Simulation summary

Formula	Space group	Functional	Remark	Magnetic moment [Bohr magnetons per atom]	expt.
hexagonal LuAuGe	P63mc, hexagonal	r²SCAN	-	0.0	-
cubic Ca6ZrO8	Fm-3m, cubic	r2SCAN+rVV10	-	0.0	-
Sr2Nb2O7	Cmc21	HSEsol	-	0.0	-
cubic Mg6VO8	Fm-3m, cubic	r2SCAN+U	the magnetic order is undecided	0.1	-
rhombohedral BaSr2(PO4)2	R-3m, rhombohedral	r2SCAN0	-	0.0	-
tetragonal Zn2SiSe4	I-42m, tetragonal	r²SCAN	-	0.0	-
tetragonal Fe5Si2B	I4/mcm, tetragonal	r²SCAN	-	0.0	-
Cd3Ga2Se6	R3	r²SCAN	-	0.0	-
triclinic MgS2O7 (magnesium pyrosulfate)	P-1, triclinic	r²SCAN	-	0.0	-
orthorhombic La4AsTe3	Cmmm, orthorhombic	r2SCAN+rVV10	-	0.0	-
orthorhombic RuTaO4	Cmmm, orthorhombic	r²SCAN	the magnetic order is undecided	0.2	-
B2 RuGa	-	r²SCAN	-	0.0	-
ScCoSn	Pnma	r²SCAN	-	0.0	-
cubic Cs2NaSb	Fm-3m, cubic	r2SCAN+rVV10	-	0.0	-
Ca2PbO4	Pbam	r²SCAN	-	0.0	-
monoclinic CuMnP2Se6	C2, monoclinic	r2SCAN+rVV10	-	0.4	-
hexagonal Ti6ZnSn	P-6m2, hexagonal	r²SCAN	-	0.0	-
TaFeSi	Pnma	r²SCAN	-	0.0	-
tetragonal Mg4MnTe5	I-4, tetragonal	r2SCAN+rVV10	the magnetic order is undecided	0.5	-
rhombohedral GdNi3	R-3m, rhombohedral	r²SCAN	-	1.6	saturation moment per atom 1.637 μB
orthorhombic Ba4In6O13	Iba2, orthorhombic	GGA-PBEsol	-	0.0	-
monoclinic Cu2Al2SeS3	C2, monoclinic	r²SCAN	-	0.0	-
triclinic BaBi6V4O20	P-1, triclinic	HSE	-	0.0	-
tetragonal Zn5TeS4	I-4m2, tetragonal	r²SCAN	-	0.0	-
hexagonal CrFeAs	P-62m, hexagonal	r²SCAN	-	0.4	-
orthorhombic BiInO3 (bismuth indate)	Pna21, orthorhombic	r2SCAN+rVV10	-	0.0	-
monoclinic CuMg2V2O8	P21/c, monoclinic	r2SCAN+U	the magnetic order is undecided	0.1	-
Ca4Ge3O10	Cmce	r2SCANh	-	0.0	-
tetragonal BeCdSn2P4	I-4, tetragonal	r2SCAN+rVV10	-	0.0	-
orthorhombic Co2MnGe	Pmn21, orthorhombic	r²SCAN	-	1.7	Co2MnGe (L21 Heusler, Fm-3m): saturation moment per atom 1.246 μB (5 K, SQUID magnetometry)
orthorhombic Ca2Pb (dicalcium plumbide)	Pnma, orthorhombic	r²SCAN	-	0.0	-
tetragonal Ni3Rh4	I4/mmm, tetragonal	r²SCAN	the magnetic order is undecided	0.8	-